Simulation summary

We ran PBEsol on Ni2InSn (space group P63/mmc) and found that its average volume per atom is 15.7 Å³/atom.
When Au3Ni (space group P63/mmc) is calculated with AM05, the average volume per atom is 15.3 Å³/atom.
When La2Se3 (space group P-3m1, #164) is calculated with PBEsol, the average volume per atom is 28.8 Å³/atom.
When Ba2CdBi2 (space group Cmc21) is calculated with r2SCAN, the average volume per atom is 40.3 Å³/atom.
We ran r2SCAN on Ag3AlGa2Se6 (space group P31m) and found that its average volume per atom is 21.7 Å³/atom.
When Cu2CdSiS4 (space group Pmn21) is calculated with r2SCAN, the average volume per atom is 19.1 Å³/atom. As measured, it has a volume of 19.24 Å³/atom (diffraction).
We ran r2SCAN on In5N2PAs2 (space group R3m, #160) (+2.4% isotropic strain within the (0001) plane) and found that its average volume per atom is 23.1 Å³/atom.
We ran HSE06 on Au6PdLi (space group I4/mmm, #139) and found that its average volume per atom is 16.7 Å³/atom.
When Rh4Ti (space group I4/mmm, #139) is calculated with r2SCAN, the average volume per atom is 14.1 Å³/atom.
We ran PBEsol on Hg2CaSb2 (space group P-3m1, #164) and found that its average volume per atom is 28.3 Å³/atom.
When CdSe (space group P3121, #152) is calculated with PBEsol (remark: doubtful), the average volume per atom is 25.0 Å³/atom. Measurements on CdSe (P63mc) find a volume of 28.05 Å³/atom (diffraction).
We ran MS2 on HgNa2SiSe4 (space group I-42m, #121) and found that its average volume per atom is 27.9 Å³/atom.
We ran HSE06 on SnZnKRb (space group P21/m, #11) (+2.4% isotropic strain within the (001) plane) and found that its average volume per atom is 39.1 Å³/atom.
We ran MACE-MPA-0 (machine-learned potential) on CoIrZrMg (space group F-43m, #216) (+1.5% isotropic strain within the (110) plane) and found that its average volume per atom is 16.2 Å³/atom.
When In2KCsCl6 (space group R3, #146) is calculated with r²SCAN+D3(BJ)-ATM, the average volume per atom is 31.7 Å³/atom.
When InGaAl2N3As (space group Pm) is calculated with PET-MAD-S 1.6 (machine-learned potential), the average volume per atom is 14.2 Å³/atom.
We ran PET-OMat-S (machine-learned potential) on Zn3Hg2S4Se (space group Imm2, #44) and found that its average volume per atom is 23.4 Å³/atom.
We ran PBEsol on HfZr2SiC4 (space group P3m1) and found that its average volume per atom is 14.5 Å³/atom.
When Na5KH4F2 (space group Cmmm, #65) is calculated with MS0, the average volume per atom is 14.6 Å³/atom.
When MgLa3N (space group P4/mmm, #123) is calculated with PBEsol, the average volume per atom is 25.9 Å³/atom.
When WBi2O6 (space group Aea2, #41) is calculated with PET-OMat-S (machine-learned potential), the average volume per atom is 14.4 Å³/atom. In the lab, WBi2O6 (Pca21) shows a volume of 13.55 Å³/atom (diffraction).
We ran r2SCAN on MoZn3O6 (space group R3, #146) (-2% isotropic strain within the (0001) plane) and found that its average volume per atom is 10.5 Å³/atom.
We ran PET-OMat-S (machine-learned potential) on Al2Ga2N3P (space group P3m1, #156) (+2.4% [1-100] uniaxial strain) and found that its average volume per atom is 13.2 Å³/atom.
We ran LDA on wurtzite InAs (space group P63mc, #186) and found that its average volume per atom is 27.2 Å³/atom. Experiment gives InAs (F-43m) a volume of 27.79 Å³/atom (diffraction).